DFT results

formula	symmetry	theory	remark	highest Γ-point phonon frequency [cm-1]	measured
BiSbSe₂Te	No. 160	PET-MAD-S 1.6+D3(BJ) (machine-learned potential)	without LO-TO splitting	184	highest zone-centre phonon 186.6 cm⁻¹ (5 K, polarised Raman scattering)
TiAgAl₂	No. 160	PET-OMat-S (machine-learned potential)	without LO-TO splitting	317	-